La5As4Bi (I4/mmm), -2% uniaxial strain along [110]; v2-sregTM; theoretical band gap: 0.00 eV
monoclinic Cu2SiSe3 (P21/c, No. 14), under biaxial strain of -0.75% in the (001) plane; HSE06 hybrid DFT (remark: doubtful: the k-points may have missed a band edge, or a crossing of bands); theoretical band gap: 1.98 eV
monoclinic C10H6Ga2F4N4 (C2/m, No. 12), uniaxially strained by +3% along [001]; HSE06+D3(BJ); theoretical band gap: 4.95 eV
orthorhombic ordered K2CuAs0.5Sb0.5 (Amm2, No. 38), uniaxially strained by -2% along [100]; DD-RSH-CAM; theoretical band gap: 1.97 eV
β-CuGaO2; HSE06 hybrid DFT; theoretical band gap: 1.08 eV [expt.: band gap = 1.47 eV (powder, diffuse reflectance absorption edge)]
Cd3ZnSe3Te (Pm); GW (G₀W₀@PBEsol); theoretical band gap: 1.30 eV
Sn2ZnO2Cl2 (C2/m); TASK; theoretical band gap: 3.43 eV
tetragonal Pd4CoNi4 (I4/mmm, No. 139); r2SCAN meta-GGA; theoretical band gap: 0.00 eV
Ce4Pt3Au (Pmm2), on the lattice of La4Pt3Au; HSE06 hybrid DFT; theoretical band gap: 0.00 eV
tetragonal Ir2Co4PtGeSi4 (I4mm, No. 107); PBEsol+DMFT; theoretical band gap: 0.00 eV
monoclinic LaYTa2O8 (P2, No. 3), sheared by +3.6% between the [010] and [001] axes; HSE06 hybrid DFT; theoretical band gap: 5.61 eV
Mn2Ga3 (P-3m1), -2.4% biaxial strain in the (0001) plane; DFT-LDA; theoretical band gap: 0.00 eV
BaSrCd2Zn2N4 (Amm2); HSE06 hybrid DFT; theoretical band gap: 0.00 eV
WC-type MoP, under biaxial strain of -1% in the (11-20) plane; DFT-LDA; theoretical band gap: 0.00 eV [expt.: unstrained MoP (P-6m2): band gap = 0 eV (a metal, no gap)]
monoclinic ordered PbMg0.5Zn0.5Se2 (Pm, No. 6), in the unit cell of Pb2CdZnSe4; B1WC; theoretical band gap: 2.30 eV
trigonal CoPd2CuSn4 (P3m1, No. 156); HSE06 hybrid DFT; theoretical band gap: 0.00 eV
TcPt3O6 (Cmmm), -1.5% biaxial strain in the (010) plane; HSE06 hybrid DFT; theoretical band gap: 0.00 eV
Ga2Al3P5 (Cm), +0.75% uniaxial strain along [100]; HSE06 hybrid DFT; theoretical band gap: 2.26 eV
Ga4B4As6BiSb (Pm); r2SCAN meta-GGA; theoretical band gap: 0.15 eV
V2CrMn3 (R-3m), on the lattice of Mo2CrMn3; HSE06 hybrid DFT; theoretical band gap: 0.00 eV
triclinic C6H12N2PdS4 (P-1, No. 2), at 6 GPa; HSE06+D3; theoretical band gap: 3.11 eV
triclinic PdPtSe2O6 (P-1, No. 2), uniaxially strained by -3% along [001]; r2SCAN+rVV10; theoretical band gap: 1.10 eV
Ba2CoHgO4 (P2/m); HSE06 hybrid DFT (remark: doubtful); theoretical band gap: 2.94 eV
orthorhombic Mn5Ga6 (Immm, No. 71); HSE03; theoretical band gap: 0.00 eV
tetragonal BaLaSe2F (P4/nmm, No. 129); MN15; theoretical band gap: 2.29 eV
monoclinic Na2VS2F (C2/m, No. 12), sheared by +1.12% between the [010] and [100] axes; HSE06 hybrid DFT (remark: doubtful); theoretical band gap: 1.72 eV
orthorhombic Rh5PtAl6 (Cmmm, No. 65); HSE12; theoretical band gap: 0.00 eV
triclinic Sn4SiCGe4 (P1, No. 1), under biaxial strain of -1% in the (001) plane; r2SCAN meta-GGA; theoretical band gap: 0.16 eV
Sn2CdO2I2 (C2/m), on the lattice of Pb2CdO2I2; DSH; theoretical band gap: 2.69 eV
Sr4As2ClBr (Imma); r2SCAN meta-GGA; theoretical band gap: 0.89 eV
YCo2Si2 (I4/mmm), at 5 GPa; HSE06 hybrid DFT; theoretical band gap: 0.00 eV
cubic MgZr3N4 (Pm-3m, No. 221); r2SCAN meta-GGA; theoretical band gap: 0.00 eV